Relaxed structures from a DFT study of 2H-MoS2 (P63/mmc) with Te on 1% of the S sites (3.7×10²⁰ cm⁻³); bulk layered crystal, periodic array of neutral dopants, at the undoped r2SCAN+rVV10 lattice

They can include metastable forms, forms that only their symmetry keeps from distorting, and reference structures, such as a clean host or a free molecule. Many lattices were held, and may come from another functional.

A doped cell (50 Mo, 99 S and 1 Te atoms), relaxed in r2SCAN+rVV10 on the undoped crystal's lattice:
150
Lattice="0 0 -12.4361 7.933 -13.7404 0 -7.933 -13.7404 0" pbc="T T T"
S 0 -23.813 -10.909
S -1.589 -21.059 -10.898
S 1.589 -21.059 -10.898
S -3.171 -18.319 -10.889
S 0 -18.317 -10.888
S 3.171 -18.319 -10.889
S -4.753 -15.579 -10.898
S -1.583 -15.574 -10.888
S 1.583 -15.574 -10.888
S 4.753 -15.579 -10.898
S -6.344 -12.826 -10.909
S -3.164 -12.827 -10.898
S 0 -12.826 -10.889
S 3.164 -12.827 -10.898
S 6.344 -12.826 -10.909
S -4.752 -10.072 -10.904
S -1.583 -10.075 -10.89
S 1.583 -10.075 -10.89
S 4.752 -10.072 -10.904
S -3.171 -7.325 -10.89
S 0 -7.328 -10.886
S 3.171 -7.325 -10.89
S -1.588 -4.584 -10.89
S 1.588 -4.584 -10.89
S 0 -1.841 -10.904
Mo 0 -25.649 -9.352
Mo -1.591 -22.897 -9.352
Mo 1.591 -22.897 -9.352
Mo -6.345 -14.663 -9.352
Mo 6.345 -14.663 -9.352
Mo -4.754 -11.906 -9.352
Mo 4.754 -11.906 -9.352
Mo -3.174 -20.151 -9.333
Mo 0 -20.152 -9.336
Mo 3.174 -20.151 -9.333
Mo -4.759 -17.406 -9.333
Mo -1.587 -17.404 -9.328
Mo 1.587 -17.404 -9.328
Mo 4.759 -17.406 -9.333
Mo -3.172 -14.657 -9.336
Mo 0 -14.657 -9.328
Mo 3.172 -14.657 -9.336
Mo -1.585 -11.908 -9.333
Mo 1.585 -11.908 -9.333
Mo -3.171 -9.159 -9.335
Mo 0 -9.16 -9.328
Mo 3.171 -9.159 -9.335
Mo -1.586 -6.412 -9.328
Mo 1.586 -6.412 -9.328
Mo 0 -3.666 -9.335
S 0 -23.805 -7.806
S -1.587 -21.072 -7.781
S 1.587 -21.072 -7.781
S -3.174 -18.321 -7.772
S 0 -18.323 -7.771
S 3.174 -18.321 -7.772
S -4.763 -15.571 -7.781
S -1.589 -15.571 -7.771
S 1.589 -15.571 -7.771
S 4.763 -15.571 -7.781
S -6.336 -12.83 -7.806
S -3.176 -12.823 -7.781
S 0 -12.823 -7.772
S 3.176 -12.823 -7.781
S 6.336 -12.83 -7.806
S -4.762 -10.078 -7.786
S -1.588 -10.077 -7.773
S 1.588 -10.077 -7.773
S 4.762 -10.078 -7.786
S -3.175 -7.33 -7.773
S 0 -7.328 -7.769
S 3.175 -7.33 -7.773
S -1.586 -4.578 -7.773
S 1.586 -4.578 -7.773
S 0 -1.829 -7.786
Te 0 -25.649 -5.026
S -1.602 -22.873 -4.656
S 1.602 -22.873 -4.656
S -3.175 -20.148 -4.655
S 0 -20.148 -4.651
S 3.175 -20.148 -4.655
S -4.757 -17.409 -4.655
S -1.586 -17.404 -4.655
S 1.586 -17.404 -4.655
S 4.757 -17.409 -4.655
S -6.33 -14.684 -4.656
S -3.169 -14.659 -4.651
S 0 -14.657 -4.655
S 3.169 -14.659 -4.651
S 6.33 -14.684 -4.656
S -4.728 -11.909 -4.656
S -1.582 -11.909 -4.655
S 1.582 -11.909 -4.655
S 4.728 -11.909 -4.656
S -3.168 -9.157 -4.658
S 0 -9.16 -4.659
S 3.168 -9.157 -4.658
S -1.586 -6.412 -4.659
S 1.586 -6.412 -4.659
S 0 -3.67 -4.658
Mo 0 -23.771 -3.104
Mo -1.592 -21.057 -3.092
Mo 1.592 -21.057 -3.092
Mo -3.174 -18.321 -3.095
Mo 0 -18.318 -3.095
Mo 3.174 -18.321 -3.095
Mo -4.753 -15.583 -3.092
Mo -1.584 -15.574 -3.095
Mo 1.584 -15.574 -3.095
Mo 4.753 -15.583 -3.092
Mo -6.306 -12.847 -3.104
Mo -3.161 -12.825 -3.092
Mo 0 -12.824 -3.095
Mo 3.161 -12.825 -3.092
Mo 6.306 -12.847 -3.104
Mo -4.752 -10.072 -3.101
Mo -1.583 -10.075 -3.098
Mo 1.583 -10.075 -3.098
Mo 4.752 -10.072 -3.101
Mo -3.17 -7.326 -3.098
Mo 0 -7.328 -3.101
Mo 3.17 -7.326 -3.098
Mo -1.587 -4.584 -3.098
Mo 1.587 -4.584 -3.098
Mo 0 -1.841 -3.101
S 0 -25.649 -1.605
S -1.596 -22.893 -1.538
S 1.596 -22.893 -1.538
S -3.18 -20.149 -1.536
S 0 -20.146 -1.535
S 3.18 -20.149 -1.536
S -4.76 -17.412 -1.536
S -1.586 -17.404 -1.538
S 1.586 -17.404 -1.538
S 4.76 -17.412 -1.536
S -6.345 -14.668 -1.538
S -3.168 -14.66 -1.535
S 0 -14.657 -1.538
S 3.168 -14.66 -1.535
S 6.345 -14.668 -1.538
S -4.749 -11.903 -1.538
S -1.58 -11.905 -1.536
S 1.58 -11.905 -1.536
S 4.749 -11.903 -1.538
S -3.169 -9.158 -1.541
S 0 -9.158 -1.541
S 3.169 -9.158 -1.541
S -1.584 -6.414 -1.541
S 1.584 -6.414 -1.541
S 0 -3.669 -1.541
